First-principles data

compound & space group & case & functional & ΔE$_f$ [eV atom⁻¹] & experiment \\
\hline
Na3InBi2 & P21/c & - & r2SCAN+rVV10 & -0.4 & - \\
trigonal ZrSeS & P3m1 & - & r2SCAN+D4 & -1.7 & - \\
monoclinic Ti$_8$NiPb$_7$O$_{24}$ & Pm & - & B3LYP & -2.5 & - \\
rhombohedral NbTi$_{15}$S$_{32}$ & R$\bar{3}$m & - & r2SCANh & -1.5 & - \\
Y2Ni5B4 & C2/m & - & DFT-r2SCAN & -0.5 & - \\
(H3O)UVO6 & P21/c & - & r2SCAN+rVV10 & -2.2 & - \\
trigonal Cs$_3$As$_2$Br$_9$ & P$\bar{3}$m1 & - & r2SCANh & -1.2 & - \\
tetragonal ZnMg$_3$S$_4$ & I$\bar{4}$2m & - & DFT-r2SCAN & -1.5 & - \\
orthorhombic AlZr$_4$N$_2$ & Cmcm & - & r2SCAN+rVV10 & -1.3 & - \\
orthorhombic Fe$_2$Ti$_4$As$_3$ & Amm2 & nonmagnetic calculation & DFT-r2SCAN & -0.6 & - \\
CsNdCuTe3 & Cmcm & - & DFT-r2SCAN & -1.1 & - \\
orthorhombic PbNi$_2$Lu$_2$ & Cmmm & - & DFT-r2SCAN & -0.5 & - \\
orthorhombic V$_3$KO$_7$ & Pmmn & - & r2SCAN+U & -2.4 & - \\
cubic Zn$_4$B$_6$O$_{13}$ & I$\bar{4}$3m & - & DFT-HSE06 & -2.2 & - \\
orthorhombic Cd$_2$SbI & Pna2$_1$ & - & r2SCAN+rVV10 & -0.3 & - \\
monoclinic Pd$_6$Sr$_2$Ge & C2/m & - & DFT-r2SCAN & -0.6 & - \\
hexagonal InCuCe & P$\bar{6}$2m & - & DFT-r2SCAN & -0.4 & - \\
ZnAl2Te4 & I-42m & - & r2SCAN+rVV10 & -0.5 & - \\
tetragonal Hf$_3$Te$_2$ & I4/mmm & - & r2SCAN+D4 & -0.7 & - \\
tetragonal GaCdAgSe$_3$ & I$\bar{4}$2d & - & DFT-HSE06 & -0.6 & - \\
Rh2Se9Cl6 & I41/a & - & r2SCAN+rVV10 & -0.5 & - \\
rhombohedral Ir$_3$Co$_4$ & R$\bar{3}$m & - & DFT-r2SCAN & 0.1 & - \\
wadsleyite (Mg$_2$SiO$_4$) & Imma & - & DFT-r2SCAN & -3.0 & formation enthalpy = -2147 kJ/mol, or -3.179 eV/atom (powder, 298 K, drop-solution calorimetry) \\
monoclinic Sn$_4$MgPb$_{11}$Te$_{16}$ & Cm & - & HSEsol & -0.4 & - \\
tetragonal VZrN & P4/nmm & - & DFT-r2SCAN & -1.4 & - \\
half-Heusler BiNiMg & - & - & DFT-r2SCAN & -0.2 & - \\
tetragonal ZnRu$_2$Np & P4/mmm & - & DFT-r2SCAN & -0.3 & - \\
cubic Ga$_4$Co$_4$Ca$_3$ & I$\bar{4}$3m & - & DFT-r2SCAN & -0.3 & - \\
PbZn15Ti16O48 & R3 & - & HSEsol & -2.6 & - \\
rhombohedral Cu$_2$La$_3$ & R$\bar{3}$ & - & DFT-r2SCAN & -0.1 & - \\
triclinic Al$_{31}$BC$_{16}$Se$_8$S$_8$ & P1 & - & r2SCANh & -0.6 & - \\
perovskite VLaO$_3$ & Pnma & - & r2SCAN+U & -3.3 & - \\